HSE run on CdIn2SnP4 (space group I-42m) finished: calculated least direct gap = 1.30 eV
HSE run on K2Cd2AsI3 (space group P-4m2) finished: calculated least direct gap = 2.07 eV, calculated band gap with spin-orbit coupling = 1.80 eV
r²SCAN+U run on VLi3O4 (space group #217) finished: calculated least direct gap = 2.91 eV; vs observed: VLi3O4 (Pmn21): optical gap = 3.87 eV (single crystal, UV-visible transmission edge)
HSE run on cubic pyrochlore Nb2Ca2O7 finished: calculated least direct gap = 2.93 eV, calculated band gap with spin-orbit coupling = 2.92 eV; vs observed: Nb2Ca2O7 (phase not stated): band gap = 4.3 eV (powder)
HSE run on TaAlPd3Se4 (space group #215) finished: calculated least direct gap = 0.80 eV, calculated band gap with spin-orbit coupling = 0.38 eV
HSE run on Sc7HfW11SbO48 (space group P1) finished: calculated least direct gap = 5.56 eV, calculated band gap with spin-orbit coupling = 5.50 eV
HSE run on MgBeSe2 (space group Pna21) finished: calculated least direct gap = 4.17 eV, calculated band gap with spin-orbit coupling = 4.04 eV
HSE run on thortveitite-type V2Cd2O7 finished: calculated least direct gap = 4.35 eV, density = 4.67 g/cm³, energy above competing phases = -43 meV/atom
HSE run on GeS (space group #11) finished: calculated least direct gap = 1.00 eV, calculated band gap with spin-orbit coupling = 0.79 eV; vs observed: GeS (Pnma): smallest direct gap = 1.6 eV (single crystal, room-temperature absorption), band gap = 1.6 eV
HSE run on ZnY2Te4 (space group #62) finished: calculated least direct gap = 1.72 eV, calculated band gap with spin-orbit coupling = 1.41 eV, density = 5.27 g/cm³, energy above competing phases = 38 meV/atom
HSE run on CdZnTe2 (space group R3m) finished: calculated least direct gap = 1.69 eV, calculated band gap with spin-orbit coupling = 1.38 eV
HSEsol run on SiAs2O5 (space group P21) finished: calculated least direct gap = 5.45 eV, calculated band gap with spin-orbit coupling = 5.34 eV, density = 3.56 g/cm³, energy above competing phases = 51 meV/atom
HSE run on LiCuBeSnS4 (space group I-4) finished: calculated least direct gap = 2.34 eV
HSE run on GaKGe4Se10 (space group #82) finished: calculated least direct gap = 2.88 eV, calculated band gap with spin-orbit coupling = 2.65 eV
HSE run on ZnCuNaSiS4 (space group #82) finished: calculated least direct gap = 3.28 eV
HSE run on Ru8Bi2BaO24 (space group #148) finished: calculated least direct gap = 1.98 eV
HSE run on In3YO6 (space group #206) finished: calculated least direct gap = 3.32 eV, calculated band gap with spin-orbit coupling = 3.25 eV, density = 6.51 g/cm³, energy above competing phases = 38 meV/atom
HSE run on Ba8Hf8O25 (space group #47) finished: calculated least direct gap = 5.10 eV, calculated band gap with spin-orbit coupling = 4.86 eV
HSE run on SiS2 (space group #14) finished: calculated least direct gap = 4.53 eV
HSE run on IrNaS2 (space group #166) finished: calculated least direct gap = 2.29 eV, calculated band gap with spin-orbit coupling = 2.21 eV
HSE run on PaLuO4 (space group #12) finished: calculated least direct gap = 4.70 eV
HSE run on MoCu3AsSe3 (space group #28) finished: calculated least direct gap = 1.27 eV, calculated band gap with spin-orbit coupling = 1.19 eV
HSE run on AlK2F5 (space group #63) finished: calculated least direct gap = 8.39 eV
HSE run on β-Y2Si2O7 (space group C2/m) finished: calculated least direct gap = 6.59 eV, calculated band gap with spin-orbit coupling = 6.59 eV